## ReO3-type tungstic oxide
PBEsol results
cell parameter a: 3.801 Å
density: 7.009 g/cm^3
mean nearest-neighbor separation: 1.901 Å
shortest O–neighbor distance in the first coordination shell: 1.901 Å
longest O bond length in the first coordination shell: 1.901 Å
measured: a = 3.772 Å (powder); WO3 (monoclinic, P21/c): density 7.2 g/cm³

## Sr2Tl2NP in Pmmm
r2SCAN results
cell parameter a: 4.543 Å
lattice parameter b: 4.987 Å
lattice constant c: 7.438 Å
density: 6.199 g/cm^3
mean nearest-neighbor separation: 2.592 Å
shortest Sr–neighbor distance in the first coordination shell: 3.011 Å